Computed values

Formula & Space group & System & Functional & Remark & Result & measured \\
\hline
UPd2Al3 & P6/mmm & - & r²SCAN-L & not the ground state & volume 17.9 Å³ per atom & - \\
Pd2Zn3 & P-3m1 & +3% biaxial strain in the (0001) plane, other dimensions held & HSE06 & - & density of states within about 0.2 eV of the Fermi level 0.266 states/eV per atom & - \\
Ti5Au7 & C2/m & - & MACE-MPA-0 (machine-learned potential) & without LO-TO splitting & highest zone-center phonon 210 cm⁻¹ & - \\
Mg4Au3Sb & I4/mmm & - & PET-MAD-S 1.6 (machine-learned potential) & doubtful: it relaxed to a cell whose proportions differ from the given one's by over 8% & formation energy -0.48 eV per atom & - \\
Cd3STe2 & Imm2 & -1% biaxial strain in the (001) plane & r²SCAN & - & electron effective mass 0.10 electron masses & - \\
ordered PbHf0.5Ti0.5O3 & Fm-3m & - & r²SCAN & doubtful & electron effective mass 0.85 electron masses & - \\
CdMn2GeO6 & R3 & - & r²SCAN & - & volume 10.8 Å³ per atom & - \\
FePd3Ni2 & Cmmm & - & r²SCAN & - & bulk modulus 191 GPa & - \\
ordered Sn0.5Ge0.5O2 & P2_1/c & - & MACE-MPA-0 (machine-learned potential) & - & formation energy -1.77 eV per atom & - \\
Sc5AsTe4 & Immm & - & r²SCAN & - & density of states within about 0.2 eV of the Fermi level 0.706 states/eV per atom; shear modulus (Hill average) 35.24 GPa; Young's modulus (Hill average) 90.40 GPa; Poisson's ratio (Hill average) 0.283; longitudinal speed of sound in a polycrystal 4.603 km/s; transverse speed of sound in a polycrystal 2.534 km/s & - \\
C8O4Se2 & Pca2_1 & - & r²SCAN+D3(BJ) & - & volume 15.0 Å³ per atom & C8O4Se2 (Pnnm): volume 15.39 Å³/atom (diffraction) \\
BaCuZn2 & R3m & - & vdW-DF-C09 & - & formation energy -0.13 eV per atom & - \\